Simulation summary

Compound & Symmetry & Case & expt. & Method & Remark & Result \\
\hline
SF$_8$ & R-3, #148 & - & - & r2SCAN+rVV10 & - & volume per atom 13.6 A^3/atom \\
OsCo$_2$Ge$_2$As$_4$ & P2$_1$/c, #14 & - & - & DFT (r2SCAN) & - & volume per atom 15.8 A^3/atom \\
Ni$_3$U$_3$As$_4$ & I-43d, #220 & face: (1 0 0) & - & DFT (r2SCAN) & - & average surface energy of the equilibrium crystal shape 1.43 J/m^2; flatness of the minimum-surface-energy crystal shape 1; elongation of the equilibrium morphology 1; ECS sphericity 0.99; formation energy of a 5 nm nanoparticle -0.643 eV atom⁻¹; proportion of the equilibrium crystal habit covered by {100} faces 2 % \\
zinc dioxide & Pa-3, #205 & - & ZnO2 (Pa-3): bulk modulus 174 GPa (nanostructure, compression to 36 GPa at room temperature) & DFT (r2SCAN) & - & B$_0$ 164 GPa \\
Mn$_3$Ba$_2$Cs$_2$TeO$_{12}$ & P-3m1, #164 & - & - & r2SCAN+U & - & ρ$_{calc}$ 5.44 g/cm³; formation energy with respect to competing phases 70 meV/atom \\
cadmium diarsenide & I4$_1$22, #98 & - & band gap 1.0 eV (tetragonal) & hybrid DFT (HSE06) & - & theoretical electronic band gap 0.92 eV \\
AuTaTiN & P-3m1, #164 & - & - & DFT (r2SCAN) & - & volume per atom 13.9 A^3/atom \\
V$_2$MgRb$_2$Cs$_4$PoO$_8$ & P-3m1, #164 & - & - & an optimally tuned hybrid with spin-orbit coupling & - & theoretical electronic band gap 2.97 eV \\
ZnCo$_4$Fe$_3$ & P4/mmm, #123 & dilute Cu dopant & - & DFT (r2SCAN) & - & copper heat of solution 0.33 eV; enthalpy of solution of Cu at saturation 0.48 eV; change in crystal volume on incorporating a single copper impurity 2.2 Å3; excess of the dissolution enthalpy at saturation over its element-referenced value 0.15 eV \\
CsSc3Ru2Sn & I4/mmm & - & - & DFT (r2SCAN) & - & surface energy of the most stable facet and termination 0.06 J/m^2; work function of the most stable termination of the lowest-energy surface 1.06 eV \\
copper aluminium ditelluride & P2$_1$/c, #14 & - & - & r2SCAN+rVV10 & - & B$_0$ 36 GPa \\
Al$_4$AsP$_3$ & Pmn2$_1$, #31 & - & - & hybrid DFT (HSE06) & - & theoretical lowest direct bandgap 2.58 eV; theoretical band gap with SOC 2.48 eV \\
MnPrB$_4$ & I4/mmm, #139 & - & - & DFT (r2SCAN) & - & shear modulus 147 GPa; elastic modulus (E) 340 GPa \\
HfLa$_2$N$_3$ & P4/nmm, #129 & - & - & DFT (r2SCAN) & - & shear modulus 52 GPa; elastic modulus (E) 138 GPa \\
CaNaCs$_2$H$_5$(110) surface & I4mm, #107 & - & - & r2SCAN+rVV10 & - & surface energy σ 0.33 J/m^2 \\
Pt$_2$CoV & I4/mmm, #139 & - & - & DFT (r2SCAN) & the magnetic order is undecided & maximum local moment m$_{max}$ 1.96 μB; μ$_{0M}$ 0.00 T; magnitude of the spin polarisation P at the Fermi energy 0.00 %; energetic preference for ferromagnetism over the lowest-lying alternative ordering 0.0 meV per magnetic atom \\